Calculated properties

| Compound | Space group | Theory | Remark | Result | expt. |
|---|---|---|---|---|---|
| Cs5FeO4 | P2_1/c | r²SCAN+U+rVV10 | - | gap slope with pressure 211 meV/GPa; calculated gap slope with log volume -5.80 eV; calculated least direct gap slope with log volume -6.14 eV; log moment slope with log volume 0.01; hydrostatic bulk modulus 27.5 GPa | - |
| SrCaZnSbP | Cmc2_1 | r²SCAN+rVV10 | - | gap slope with pressure -33.1 meV/GPa; calculated gap slope with log volume 1.44 eV; calculated least direct gap slope with log volume 1.54 eV; hydrostatic bulk modulus 43.6 GPa | - |
| KTbP2O7·2H2O | P2_1/c | r²SCAN | 4f levels left out | gap slope with pressure 84.5 meV/GPa; calculated gap slope with log volume -3.80 eV; calculated least direct gap slope with log volume -3.82 eV; hydrostatic bulk modulus 45.0 GPa | - |
| YCrO3 | Pnma | r²SCAN+U | - | gap slope with pressure 3.4 meV/GPa; calculated gap slope with log volume -0.71 eV; log moment slope with log volume 0.25; hydrostatic bulk modulus 206 GPa | bulk modulus 208.4 GPa |
| silver orthovanadate (Ag3VO4) | Pmn2_1 | r²SCAN | - | gap slope with pressure 16.2 meV/GPa; calculated gap slope with log volume -1.06 eV; calculated least direct gap slope with log volume -1.33 eV; hydrostatic bulk modulus 65.4 GPa | - |
| double perovskite barium ytterbium niobate | - | r²SCAN | - | gap slope with pressure 6.7 meV/GPa; calculated gap slope with log volume -1.01 eV; calculated least direct gap slope with log volume -1.06 eV; log moment slope with log volume 0.01; hydrostatic bulk modulus 151 GPa | - |
| Ca(NH3)2Cl2 | Imma | r²SCAN+rVV10 | - | gap slope with pressure 106 meV/GPa; calculated gap slope with log volume -2.12 eV; calculated least direct gap slope with log volume -2.12 eV; hydrostatic bulk modulus 20.1 GPa | - |
| ordered SrTe0.8S0.2 | I4/mmm | r²SCAN+rVV10 | - | gap slope with pressure -66.0 meV/GPa; calculated gap slope with log volume 2.53 eV; calculated least direct gap slope with log volume 2.40 eV; hydrostatic bulk modulus 38.4 GPa | - |
| Ba2ScInSe5 | Cmc2_1 | r²SCAN+rVV10 | - | gap slope with pressure -17.5 meV/GPa; calculated gap slope with log volume 0.72 eV; calculated least direct gap slope with log volume 0.66 eV; hydrostatic bulk modulus 41.4 GPa | - |
| Cs2K4Fe2O5 | C2/m | r²SCAN+U | - | gap slope with pressure 114 meV/GPa; calculated gap slope with log volume -4.14 eV; calculated least direct gap slope with log volume -3.91 eV; log moment slope with log volume 0.09; hydrostatic bulk modulus 36.4 GPa | - |
| Cs2Ge2S5 | C2/c | r²SCAN+rVV10 | - | gap slope with pressure 66.1 meV/GPa; calculated gap slope with log volume -0.98 eV; calculated least direct gap slope with log volume -0.93 eV; hydrostatic bulk modulus 14.8 GPa | - |
| InMo2O7F | P2/c | r²SCAN | - | gap slope with pressure -3.1 meV/GPa; calculated gap slope with log volume 0.32 eV; hydrostatic bulk modulus 102 GPa | - |
| MnSbO4 | Pbcn | r²SCAN+U | - | gap slope with pressure 1.0 meV/GPa; calculated gap slope with log volume -0.17 eV; calculated least direct gap slope with log volume -0.17 eV; log moment slope with log volume 0.17; hydrostatic bulk modulus 168 GPa | - |
| BaNbO(IO3)5 | Cc | r²SCAN | - | gap slope with pressure -25.6 meV/GPa; calculated gap slope with log volume 0.82 eV; calculated least direct gap slope with log volume 0.56 eV; hydrostatic bulk modulus 32.0 GPa | - |
| Sr6MnIn(BO3)6 | P-1 | r²SCAN+U | - | gap slope with pressure 2.0 meV/GPa; calculated gap slope with log volume -0.18 eV; calculated least direct gap slope with log volume -0.18 eV; log moment slope with log volume 0.15; hydrostatic bulk modulus 91.7 GPa | - |
| InSnSe3 | P-31m | r²SCAN+rVV10 | - | gap slope with pressure -82.7 meV/GPa; calculated gap slope with log volume 2.03 eV; calculated least direct gap slope with log volume -0.09 eV; hydrostatic bulk modulus 24.5 GPa | - |
| Na3AlSe3 | P21/c | r²SCAN+rVV10 | - | gap slope with pressure 135 meV/GPa; calculated gap slope with log volume -3.46 eV; calculated least direct gap slope with log volume -4.05 eV; hydrostatic bulk modulus 25.7 GPa | - |
| Ca4BiAsO | I4mm | r²SCAN | - | gap slope with pressure -26.4 meV/GPa; calculated gap slope with log volume 1.34 eV; calculated least direct gap slope with log volume 0.94 eV; hydrostatic bulk modulus 50.9 GPa | - |
| MnI2 | P-3m1 | r²SCAN+U+rVV10 | - | gap slope with pressure -102 meV/GPa; calculated gap slope with log volume 1.79 eV; calculated least direct gap slope with log volume 1.33 eV; log moment slope with log volume 0.02; hydrostatic bulk modulus 17.5 GPa | - |
| KLiMnO2 | C2/m | r²SCAN+U | - | gap slope with pressure 53.2 meV/GPa; calculated gap slope with log volume -3.15 eV; calculated least direct gap slope with log volume -3.15 eV; log moment slope with log volume 0.09; hydrostatic bulk modulus 59.2 GPa | - |
| BiMgO3 | R-3 | r²SCAN | - | gap slope with pressure 30.1 meV/GPa; calculated gap slope with log volume -3.97 eV; calculated least direct gap slope with log volume -4.84 eV; hydrostatic bulk modulus 132 GPa | - |
| Na2O | Fm-3m | r²SCAN | - | gap slope with pressure 77.2 meV/GPa; calculated gap slope with log volume -4.06 eV; calculated least direct gap slope with log volume -4.12 eV; hydrostatic bulk modulus 52.6 GPa | bulk modulus 55.6 GPa (synchrotron powder X-ray diffraction in a diamond anvil cell) |
| Cs8HfMo6O24 | C2/m | r²SCAN | - | gap slope with pressure 8.0 meV/GPa; calculated gap slope with log volume -0.19 eV; calculated least direct gap slope with log volume -0.28 eV; hydrostatic bulk modulus 24.2 GPa | - |
| C7H5F2NO | P2_1 | r²SCAN+rVV10 | - | gap slope with pressure -181 meV/GPa; calculated gap slope with log volume 2.42 eV; calculated least direct gap slope with log volume 1.94 eV; hydrostatic bulk modulus 13.3 GPa | - |
| CuMo2SbO8 | C2/c | r²SCAN | - | gap slope with pressure 23.5 meV/GPa; calculated gap slope with log volume -1.71 eV; calculated least direct gap slope with log volume -1.54 eV; hydrostatic bulk modulus 72.8 GPa | - |
| HgCd(SCN)4 | I-4 | r²SCAN | - | gap slope with pressure -80.6 meV/GPa; calculated gap slope with log volume 0.61 eV; calculated least direct gap slope with log volume 1.57 eV; hydrostatic bulk modulus 7.6 GPa | - |
| Ba3Te2O9 | P6_3/mmc | r²SCAN | - | gap slope with pressure 40.3 meV/GPa; calculated gap slope with log volume -3.03 eV; calculated least direct gap slope with log volume -3.03 eV; hydrostatic bulk modulus 75.0 GPa | - |
| LaAg3S3 | R-3 | r²SCAN | - | gap slope with pressure 13.6 meV/GPa; calculated gap slope with log volume -0.80 eV; calculated least direct gap slope with log volume -0.80 eV; hydrostatic bulk modulus 58.6 GPa | - |
| C8H10CdCl2N4 | Pc | r²SCAN+rVV10 | - | gap slope with pressure -337 meV/GPa; calculated gap slope with log volume 4.41 eV; calculated least direct gap slope with log volume 4.41 eV; hydrostatic bulk modulus 13.1 GPa | - |
| BaMg(SeO4)2 | R-3 | r²SCAN | - | gap slope with pressure 25.9 meV/GPa; calculated gap slope with log volume -1.29 eV; calculated least direct gap slope with log volume -1.06 eV; hydrostatic bulk modulus 49.7 GPa | - |
| Y7FeI12 | R-3 | r²SCAN+rVV10 | - | gap slope with pressure -100 meV/GPa; calculated gap slope with log volume 2.18 eV; log moment slope with log volume 0.82; hydrostatic bulk modulus 21.7 GPa | - |
| SrSbS2F | P4/nmm | r²SCAN+rVV10 | - | gap slope with pressure -33.9 meV/GPa; calculated gap slope with log volume 1.85 eV; calculated least direct gap slope with log volume 1.85 eV; hydrostatic bulk modulus 54.6 GPa | - |